{"formula": "Pb2SSe", "sg": "P4mm", "case": "Sn substituting for Pb (next to 2 S and 4 Se), 1 in 16", "xc": "PBE0", "calculated widest gap near the Fermi level [eV]": 1.078, "calculated gap between filled and empty levels [eV]": 1.078, "expt.": "undoped PbS0.5Se0.5 (alloy, Fm-3m): band gap 0.33 eV (300 K)"}
{"formula": "Cr2F5", "sg": "C2/c", "case": "vanadium replacing chromium (6-fold site), on 1 of 8 sublattice sites", "xc": "DFT-LDA", "net spin moment of the cell [μB]": 27, "largest spin moment on one atom [μB]": 2.851}
{"formula": "Hg2SSe(11-20) surface", "sg": "P3m1", "case": "6.4 Å thick film", "xc": "DFT (PBEsol)", "mean distance to the nearest neighbour [Å]": 2.509, "distance between the film's outermost nuclei [Å]": 4.645, "shortest distance between two atoms [Å]": 2.437}
{"formula": "Mo2SeTe3", "sg": "P3m1", "case": "neutral tellurium monovacancy (site 1 of 3), 24-atom supercell", "xc": "rVV10", "calculated gap between filled and empty levels [eV]": 0.177}